Computed values

rock-salt BaS(110), 4.4-Å-thick slab; WC; ionization potential (IP) 3.98 eV [measured: BaS (cubic, Fm-3m): ionisation energy 4.9 eV (298 K, photoelectric threshold)]
diamond-cubic Ge(001), d_slab = 15.6 Å, hydrogen termination; PBEsol; ionization potential (IP) 4.49 eV
ZrO2 (space group P42/nmc), (100) surface, 5.4 Å film; HSE06@PBE; ionization potential (IP) 6.12 eV
CuPt-ordered InGaAs2 (space group R3m), (11-20) surface, 8.4 Å film; LDA; ionization potential (IP) 5.02 eV
Cd2ZnS3(100) (space group C2), 6.0-Å-thick slab; r2SCAN; ionization potential (IP) 6.22 eV
W3S4Se2 (space group Cm), atomically thin sheet, 2-layer; LAK (remark: doubtful); ionization potential (IP) 4.69 eV
3C-SiC(110) (space group F-43m), d_slab = 15.5 Å, hydrogen termination; HSE06@PBE; ionization potential (IP) 5.65 eV
Al3NPAs(11-20) (space group P3m1), 3.7-Å-thick slab; PBE; ionization potential (IP) 5.66 eV
Ga4Te2SeS, atomically thin sheet; r2SCAN (remark: doubtful); ionization potential (IP) 5.74 eV
zinc-blende ZnSe(110), 11.9-Å-thick slab; r2SCAN; ionization potential (IP) 5.95 eV [measured: ionisation energy 6.82 eV ((110) face)]
AlBNAs(11-20) (space group R3m), 4.9-Å-thick slab; PBEsol; ionization potential (IP) 4.88 eV
WS2, neutral W vacancy in a sheet, under +1.2% of biaxial strain in its plane, 36-atom cell; PBEsol; ionization potential (IP) 5.65 eV
Si2GeSn(11-20) (space group P3m1), d_slab = 6.2 Å, hydrogen termination; r2SCAN; ionization potential (IP) 5.25 eV
ZrNCl, atomically thin sheet; revTPSS; ionization potential (IP) 6.66 eV
Sb4Se3Te3 (space group Pm), atomically thin sheet, 1 monolayer; r2SCAN (remark: doubtful); ionization potential (IP) 5.59 eV
B2NP (space group P3m1), (11-20) surface, 5.8 Å film; PBE; ionization potential (IP) 5.28 eV